Calculated properties

- Re$_{3}$B (space group Cmcm, orthorhombic), (001) plane strained biaxially by -0.5%: DFT-r2SCAN theoretical band gap 0.00 eV; vs observed: unstrained Re3B (Cmcm): band gap = 0 eV (a metal, no gap)
- Sn5Ge4Si (space group R3m): GFN1-xTB (tight binding) volume 28.5 Å³/atom
- RbAuSe (space group Cmcm), +4.5% shear strain between [001] and [010]: DFT-PBEsol (remark: doubtful: it relaxed to a cell whose proportions differ from the given one's by over 8%) energy relative to the unstrained cell 3.310 meV/atom, shear stress 0.767 GPa
- rhombohedral BiAlO$_{3}$ (space group R3c, rhombohedral): DFT-r2SCAN energy of formation -2.26 eV/atom
- Mg$_{2}$CdCo$_{3}$O$_{6}$ (space group R3, rhombohedral): MACE-MPA-0 (machine-learned potential) (remark: not the ground state) bulk modulus 128 GPa
- AlAs (space group F-43m), on the lattice of AlP: DFT (LDA) mean electronic relative permittivity 9.106, long-wavelength refractive index (mean over directions) 3.018, birefringence (extraordinary less ordinary index) 0.000; vs observed: unstrained AlAs (F-43m): electronic permittivity = 8.16 (300 K), refractive index = 2.98 (at 870 nm)
- ZrO$_{2}$ (space group Pca2$_{1}$, orthorhombic): DFT-r2SCAN volume 11.4 Å³/atom; vs observed: volume = 11.28 Å³/atom (diffraction)
- Pb2SnNbO6 (space group P4/mmm): DFT-r2SCAN density of states within about 0.2 eV of the Fermi level 0.496 states/eV per atom
- TiVCo$_{2}$ (space group Pmm2, orthorhombic), (001) plane strained biaxially by +1.2%: DFT (LDA) density of states within about 0.2 eV of the Fermi level 1.354 states/eV per atom, mean Fermi velocity 2.312 10⁵ m/s
- NaBiTi$_{2}$O$_{6}$ (space group C2/m, monoclinic), (100) plane strained biaxially by +1%: DFT-PBE energy relative to the unstrained cell 1.199 meV/atom, mean in-plane stress, positive in tension 1.400 GPa
- CaZn2Ga2 (space group P4/nmm): AM05 density of states within about 0.2 eV of the Fermi level 0.321 states/eV per atom
- zinc-blende SiGe: DFT-PBE density 3.810 g/cm³, mean distance to the nearest neighbour 2.425 Å, lattice constant a 5.599 Å, shortest distance from Si to another atom 2.425 Å
- ZrHfTi2O8 (space group P-1), +1% biaxial strain in the (001) plane: DFT-PBE volume 11.9 Å³/atom
- tetragonal SrHfO$_{3}$, -2.25% biaxial strain parallel to (001), zero out-of-plane strain: HSEsol theoretical smallest direct gap 5.720 eV; vs observed: SrHfO3 (Pnma): band gap = 6.1 eV (film, spectroscopic ellipsometry)
- AlCu (space group Pmmn, orthorhombic), (010) plane strained biaxially by +2.4%: DFT-PBE (remark: doubtful) energy relative to the unstrained cell 7.207 meV/atom
- Pb$_{3}$Sn$_{2}$S$_{2}$Se$_{3}$ (space group R3m, rhombohedral): MACE-MPA-0 (machine-learned potential) shear modulus (Hill average) 14.50 GPa, Young's modulus (Hill average) 37.90 GPa, Poisson's ratio (Hill average) 0.307, longitudinal speed of sound in a polycrystal 2.767 km/s, transverse speed of sound in a polycrystal 1.460 km/s, elastic Debye temperature 159.4 K
- rhombohedral BaTiO$_{3}$, +2.4% biaxial strain parallel to (0001), zero out-of-plane strain: GLLB-SC mean electron mass 2.52 m_e; vs observed: BaTiO3 (P4mm): electron mass = 6.5 m_e (n-type)
- NaFeF$_{3}$ (space group Cmcm, orthorhombic), non-spin-polarized: DFT-PBEsol (remark: doubtful) lattice constant a 3.000 Å; vs observed: NaFeF3 (Cmcm): a = 3.138, b = 10.209, c = 7.459 Å (on the paper's own axes)
- Pb2FeTaO6 (space group P4/mmm): SevenNet-0 (machine-learned potential) (remark: not the ground state; without LO-TO splitting) top optical phonon 650 cm-1
- Cs$_{4}$Au$_{6}$S$_{5}$ (space group P31m, trigonal), -1% [11$\bar{2}$0] uniaxial strain: PET-OMat-S+D3(BJ) (machine-learned potential) volume 32.1 Å³/atom; vs observed: unstrained Cs4Au6S5 (P31m): volume = 32.04 Å³/atom (diffraction)
- NiAuGe$_{2}$ (space group Pmn2$_{1}$, orthorhombic): PET-OMat-S (machine-learned potential) volume 17.1 Å³/atom
- tetrataenite (NiFe), (001) plane strained biaxially by -1%: EAM (force field) lowest optical phonon at the zone centre (negative if imaginary) 195.7 cm⁻¹
- PBr3 (space group P63), -1% biaxial strain in the (0001) plane: r2SCAN+D3(BJ) volume 33.1 Å³/atom
- CaSrZr2O6 (space group P4/mmm): MACE-MPA-0+D3(BJ) (machine-learned potential) (remark: without LO-TO splitting) top optical phonon 819 cm-1